cochromite (Cr₂CoO₄); r2SCAN (remark: doubtful); calculated largest gap near E_F: 1.581 eV; calculated HOMO-LUMO gap: 1.581 eV; vs observed: band gap 2.5 eV (single crystal, 10 K, optical conductivity onset from reflectivity)
InGa2Al3N6 (Cm), neutral In-on-Ga antisite (site 2 of 2), 36-atom cell; PBE; calculated largest gap near E_F: 1.949 eV; calculated HOMO-LUMO gap: 1.949 eV
monoclinic ZrO2 (P21/c); HSE06@PBE; calculated largest gap near E_F: 5.540 eV; calculated HOMO-LUMO gap: 5.540 eV; vs observed: band gap 5.5 eV
t-HfO₂, -3% biaxial strain in the (001) plane; HSE06; calculated largest gap near E_F: 6.375 eV; calculated HOMO-LUMO gap: 6.375 eV; vs observed: unstrained HfO2 (phase not stated): band gap 5.5 eV
ordered Ge₀.₇₅Si₀.₂₅ (P6̄m2); GFN1-xTB (tight binding); calculated largest gap near E_F: 0.276 eV; calculated HOMO-LUMO gap: 0.276 eV
Si₆Ge₅C (Cm), neutral helium in an interstitial position (Heᵢ), cell size N_atoms = 36; HSE06; calculated largest gap near E_F: 0.802 eV; calculated HOMO-LUMO gap: 0.802 eV
ordered Mg₀.₂₅Zn₀.₇₅O (P3m1), aluminum-for-zinc substitution (Al_{Zn}) (site 3 of 3), 1 of 12 replaced; PBEsol; calculated largest gap near E_F: 0.989 eV; calculated HOMO-LUMO gap: 0.000 eV; vs observed: Mg0.25Zn0.75O (alloy, P63mc): band gap 3.83 eV (film, optical absorption)
CdHgSSe (R3m), under -3% of biaxial strain in the (0001) plane (on the ordered crystal's own axes); HSE06; calculated largest gap near E_F: 0.759 eV; calculated HOMO-LUMO gap: 0.759 eV
CdPbSe₂ (R3̄m), neutral cadmium-site vacancy (V_{Cd}), cell size N_atoms = 28; PBEsol; calculated largest gap near E_F: 0.616 eV; calculated HOMO-LUMO gap: 0.000 eV
rutile-type MgH₂, neutral magnesium-site vacancy (V_{Mg}), cell size N_atoms = 48; HSEsol; calculated largest gap near E_F: 3.655 eV; calculated HOMO-LUMO gap: 0.000 eV; total spin magnetic moment of the cell: 2 Bohr magnetons; highest spin moment of any atom: 0.184 Bohr magnetons
ordered Ga₀.₈Al₀.₂P₀.₈As₀.₂ (Cm), zinc-for-gallium substitution (Zn_{Ga}) (site 1 of 4), 1 of 12 replaced; r2SCAN; calculated largest gap near E_F: 1.518 eV; calculated HOMO-LUMO gap: 0.000 eV
ordered Sn₀.₇₅Si₀.₂₅O₂ (Cmmm), neutral oxygen-site vacancy (V_{O}) (next to 3 Sn), cell size N_atoms = 24; revPBE+D3(BJ); calculated largest gap near E_F: 1.362 eV; calculated HOMO-LUMO gap: 1.362 eV
pyrochlore In₂Ge₂O₇, neutral interstitial oxygen (Oᵢ), cell size N_atoms = 44; r2SCAN+D3(BJ); calculated largest gap near E_F: 2.378 eV; calculated HOMO-LUMO gap: 2.378 eV; vs observed: undoped In2Ge2O7 (C2/m): band gap 4.43 eV
matlockite-type BaFCl, neutral fluorine-site vacancy (V_{F}), cell size N_atoms = 24; r2SCAN; calculated largest gap near E_F: 4.506 eV; calculated HOMO-LUMO gap: 0.908 eV
InSc₂YN₄ (I4̄m2), neutral indium-site vacancy (V_{In}), -0.75% biaxial strain in the (001) plane, 40-atom supercell; HSE06 (remark: doubtful: the moment doesn't fit the electron count, so bands are partly filled on this k-mesh); calculated largest gap near E_F: 1.181 eV; calculated HOMO-LUMO gap: 0.000 eV; total spin magnetic moment of the cell: 1.998 Bohr magnetons; highest spin moment of any atom: 0.215 Bohr magnetons
MoSeTe (P-6m2), As substituting for Se, 1 in 8; LDA; calculated largest gap near E_F: 0.211 eV; calculated HOMO-LUMO gap: 0.000 eV